## cubic MnIrCoGe (#216)
PBEsol results
elastic Debye temperature θ$_{D}$: 351.5 K

## trigonal Fe$_{8}$RuNi (#156)
r2SCAN results
mean atomic volume: 12.2 A^3/atom

## C4H6N2S4 (P-1), at 1 GPa
LC-ωPBE results
calculated E$_{gap}$: 6.73 eV

## monoclinic ZrPtS$_{4}$ (#10), -1% uniaxial strain along [001]
rVV10 results
mean atomic volume: 21.0 A^3/atom

## monoclinic MgVI$_{4}$ (#12), spins parallel
LDA+U results
total magnetic moment per atom: 0.50 Bohr magnetons per atom

## orthorhombic TaCo$_{6}$Ti$_{5}$ (#65)
r2SCAN+rVV10 results
total magnetic moment per atom: 0.53 Bohr magnetons per atom

## monoclinic C$_{6}$Br$_{6}$ (#14), -0.75% biaxial strain in the (100) plane
r2SCAN+D3(BJ) results
electron effective mass: 0.63 m0

## monoclinic CoCu$_{11}$ (#12)
PET-OMat-S (machine-learned potential) results
enthalpy of formation: 0.05 eV atom⁻¹

## rhombohedral ordered Ba$_{3}$Mo$_{0.5}$W$_{0.5}$O$_{6}$ (#148), +2% biaxial strain in the (10-10) plane, other dimensions held
PBEsol results
calculated E$_{gap}$: 2.56 eV

## tetragonal PtPd$_{2}$Cu (#123)
LDA results
elastic modulus C$_{13}$: 214.6 GPa
elastic modulus C$_{33}$: 299.7 GPa
elastic modulus C$_{44}$: 103.1 GPa
Poisson's ratio ν$_{H}$ in the Hill approximation: 0.364
longitudinal sound speed in the polycrystalline material: 4.795 km s⁻¹
v$_{t}$ (polycrystal): 2.216 km s⁻¹

## orthorhombic LaTaN$_{2}$O (#69)
vdW-DF-cx results
reciprocal of the direction-averaged inverse hole effective mass: 0.295 m0

## VSnPtSe6 (Cm), spins ferromagnetic
HSE06+D3(BJ) results
calculated E$_{gap}$: 0.00 eV

## In4GaN5 (I4/m), -1.6% uniaxial strain along [100]
PBEsol results
E$_{strain}$: 2.411 meV/atom
σ$_{uniaxial}$ (tensile > 0): -3.981 GPa

## monoclinic ordered HfMo$_{0.5}$W$_{0.5}$O$_{5}$ (#6), -0.5% biaxial strain in the (001) plane
r2SCAN results
electron effective mass: 1.00 m0

## Ti5Te4 (I4/m), -3% uniaxial strain along [110], other dimensions held
GAM results
N(E) within ~0.2 eV of E$_{F}$: 0.762 states/eV per atom

## tetragonal Mg$_{4}$Au$_{3}$In (#123)
PET-OMat-S (machine-learned potential) results
remark: without LO-TO splitting
highest-frequency Γ mode without LO–TO splitting: 249 cm^-1

## monoclinic Ge$_{10}$SiC (#8), at 4 GPa
r2SCAN results
N(E) within ~0.4 eV of E$_{F}$: 0.076 states/eV per atom

## hexagonal SnS (#194), at 1.5 GPa
HSE06 results
calculated E$_{gap}$: 0.00 eV
experiment: SnS (orthorhombic (GeS-type, Pnma)) at ambient pressure: band gap = 1.16 eV (single crystal, 20 K, x-polarised optical absorption)

## tetragonal NbIr$_{2}$Al$_{5}$ (#139)
HSE06 results
B$_{0}$: 169 GPa

## tetragonal ordered Ba$_{0.25}$Ca$_{0.75}$S (#123)
PBEsol results
elastic modulus C$_{33}$: 125.8 GPa
elastic modulus C$_{44}$: 26.30 GPa
Poisson's ratio ν$_{H}$ in the Hill approximation: 0.244
longitudinal sound speed in the polycrystalline material: 5.635 km s⁻¹
v$_{t}$ (polycrystal): 3.281 km s⁻¹
elastic Debye temperature θ$_{D}$: 369.7 K

## tetragonal Lu$_{5}$Se$_{4}$P (#139)
HSE06 results
N(E) within ~0.2 eV of E$_{F}$: 0.309 states/eV per atom

## triclinic C$_{10}$H$_{7}$Sb$_{3}$ (#2)
rVV10 results
lowest zone-centre optic mode frequency (negative when imaginary): 22.34 cm^-1

## CdFeC2O6 (R-3)
SevenNet-0 (machine-learned potential) results
modulus of rigidity (Hill average): 27.71 GPa
Hill-averaged Young's modulus: 75.19 GPa
elastic modulus C$_{11}$: 160.0 GPa
elastic modulus C$_{12}$: 91.58 GPa
elastic modulus C$_{13}$: 61.59 GPa
elastic modulus C$_{33}$: 90.66 GPa

## rhombohedral CaRuPb$_{2}$O$_{6}$ (#148), +1.5% uniaxial strain along [1-100]
PBEsol results
total magnetic moment per atom: 0.15 Bohr magnetons per atom

## C12H8O4S4 (C2221), -2.4% biaxial strain in the (001) plane
LDA results
calculated minimum vertical band gap: 1.391 eV

## trigonal Ta$_{2}$NbGe$_{3}$C$_{6}$ (#156)
SCAN results
N(E) within ~0.4 eV of E$_{F}$: 0.300 states/eV per atom

## tetragonal Ru$_{3}$Ni$_{2}$Cu (#99), -0.75% biaxial strain in the (001) plane
PBEsol results
mean atomic volume: 12.1 A^3/atom

## monoclinic Zn$_{2}$SnPbAs$_{2}$Sb$_{2}$ (#5)
r2SCAN results
N(E) within ~0.4 eV of E$_{F}$: 0.105 states/eV per atom

## monoclinic CoAg$_{3}$Au$_{2}$Sn$_{8}$ (#6)
r2SCAN results
calculated E$_{gap}$: 0.00 eV

## tetragonal ZrGeO$_{4}$ (#125), -1% biaxial strain in the (001) plane
AK13 results
remark: doubtful
reciprocal of the direction-averaged inverse hole effective mass: 2.336 m0

## rhombohedral IrRu$_{6}$ (#166)
SevenNet-l3i5 (machine-learned potential) results
elastic modulus C$_{44}$: 87.44 GPa
Poisson's ratio ν$_{H}$ in the Hill approximation: 0.361
longitudinal sound speed in the polycrystalline material: 5.895 km s⁻¹
v$_{t}$ (polycrystal): 2.746 km s⁻¹
elastic Debye temperature θ$_{D}$: 381.8 K

## triclinic C$_{4}$H$_{5}$N$_{3}$O$_{2}$ (#1), -1% uniaxial strain along [010]
LDA results
remark: doubtful
electron effective mass: 2.72 m0